## RbYbO2 in R-3m
r2SCAN meta-GGA results
formation energy: -2.71 eV/atom

## rhombohedral Bi8Se9 in R-3m
r2SCAN+rVV10 results
formation energy: -0.38 eV/atom
experimental value: formation enthalpy -500 kJ/mol (powder, 298 K, EMF of concentration cells)

## cubic Sr2MnZrO6 in Fm-3m
r2SCAN+U results
formation energy: -3.12 eV/atom

## tetragonal Pb4Fe3O8Cl in P4/mmm
r2SCAN+U results
formation energy: -1.50 eV/atom